Calculated properties

formula; symmetry; case; functional; remark; result; experimental value
Ba2CuO2I; C2/m; -; GGA-PBE; -; "volumetric mass density 4.39 g cm⁻³; energy above the lowest-energy combination of other phases 13 meV/atom; cohesive energy 4.43 eV atom⁻¹"; -
LaZrNb8; P4/nmm; -; GGA-PBE; -; ΔEf 0.0 eV atom⁻¹; -
double perovskite Ba2CdTeO6; -; -; r2SCAN+rVV10; -; "volumetric mass density 7.00 g cm⁻³; energy above the lowest-energy combination of other phases -90 meV/atom; cohesive energy 4.79 eV atom⁻¹"; -
TlCu4Se3; Pnnm; -; r2SCAN meta-GGA; -; magnetization M 0.0 Bohr magnetons per atom; -
Bi-doped Si (1×10¹³ cm⁻³) under +0.45% strain; -; -; VASP (r2SCAN); the next with an even envelope; splitting ΔE to the next level 9.14 meV; -
HfO2: the (−111) surface of monoclinic HfO2 with 2 Cl, 2 F and 2 H added, structure 38bf9e; -; -; our DFT code (PBEsol); -; E − E_start -0.59 eV; -
FeOCl; Pca21; -; a learned potential, on a structure that the potential relaxed and DFT didn't; -; "volume of the MLFF-optimized structure without DFT optimization 20.19 Å³ per atom; ΔEf with both energy and relaxation from an ML potential instead of DFT -1.368 eV atom⁻¹; MLP-predicted formation energy with respect to competing phases for a structure relaxed by the MLP only, without DFT 89 meV/atom"; "FeOCl (Pmmn): volume 16.47 Å³/atom (diffraction); FeOCl (Pmmn): formation enthalpy -407.1 kJ/mol (298 K)"
Li2Pt (10-10); P6/mmm; -; GGA-PBE; -; E_surf 0.7 J/m2; -
Tl3AsS3; R3m; -; r2SCAN+rVV10; -; magnetization M 0.0 Bohr magnetons per atom; -
Pt/Pd(111) with an interlayer of Cu and −2% strain on the slab; -; -; VASP (RPBE); -; "d-band centre (εd) -2.00 eV; lowest exchange energy Eex with the second layer 0.48 eV; ΔE(OH) − ΔE_scaling(OH) 0.56 eV; ORR overpotential η_ORR 0.578 V; η_HER 0.02 V"; -
CrPt5P; P4/mmm; -; r2SCAN meta-GGA; -; ΔEf -0.4 eV atom⁻¹; -
BaSrP2O7; P21; -; r2SCAN+rVV10; -; volume 15 Å³ per atom; -
SrZnSi; P63/mmc; (0001) surface; RPBE; -; RPBE ΔE_ads(*N) -0.22 eV; -
Ca2Ir2I; P-6m2; -; a learned potential, which relaxed it where DFT didn't; -; "MLIP-relaxed volume 26.44 Å³ per atom; formation energy from geometry optimization with a machine learning interatomic potential alone -0.761 eV atom⁻¹; energy relative to competing phases after MLIP-only relaxation 53 meV/atom"; -
YCu2 (121); Imma; -; r2SCAN+rVV10; -; E_surf 1.4 J/m2; -
antifluorite K2PdCl6; -; -; r2SCAN+rVV10; -; volume 25 Å³ per atom; volume 24.86 Å³/atom (diffraction)